At the rev-vdW-DF2 level, Ge2HfZrO6 [R3m] (at 6 GPa) shows a reciprocal of the direction-averaged inverse hole effective mass of 1.408 m0.
According to DFT-HSE06, ReSTe [F4̄3m] has a theoretical bandgap of 0.5 eV.
When unstrained InGaS3 (P61) is measured, the band gap is 2.73 eV (imaging spectroscopic ellipsometry). According to HSE06@PBE, InGaS₃ [Cm] ((010) biaxial strain, ε∥ = +1.5%, ε⊥ = 0) has a theoretical direct band gap of 1.929 eV.
At the DFT-PBE level, Mg2STe [R3m] shows a Hill shear modulus of 15.56 GPa, a Young's modulus E in the Hill approximation of 41.52 GPa, a C11 of 66.88 GPa, a C12 of 29.79 GPa and a C13 of 26.79 GPa.
At the MACE-MPA-0 (machine-learned potential) level, CoFeB [Ima2] (-1.6% (001) biaxial strain) shows a mean atomic volume of 9 Å3/atom.
At the SevenNet-l3i5 (machine-learned potential) level, Sr₂BiNbO₆ [P4/mmm] (remark: without LO-TO splitting) shows an ω_max(Γ) of 677 cm⁻¹.
At the MACE-MPA-0 (machine-learned potential) level, Ni₂AlAs [Pmn2₁] shows a formation enthalpy of -0.4 eV per atom.
According to WC, BaFe2HfO6 [R32] (remark: not the ground state) has an electronic DOS in a window of about ±0.2 eV centered on the Fermi energy of 0.497 states/eV per atom, a spin polarization near EF of -51.87 % and a max. atomic spin moment ms of 3.324 μB.
According to DFT-PBEsol, TaP [P63/mmc] (at 5 GPa) has a minimum optical phonon frequency ω_min at the Γ point (imaginary modes negative) of 153.4 cm⁻¹.
At the PBE0 level, InScN₂ [P3m1] (cell parameters taken from InGaN₂) shows a theoretical bandgap of 3.6 eV.
In experiments on Mg2Sn (Fm-3m), the volume is 25.73 Å³/atom (diffraction). According to PET-OMat-S (machine-learned potential), antifluorite Mg₂Sn [Fm3̄m] has a mean atomic volume of 26 Å3/atom.
At the PET-OMat-S (machine-learned potential) level, ScAl₂B₂N₅ [R3m] shows a formation enthalpy of -0.9 eV per atom.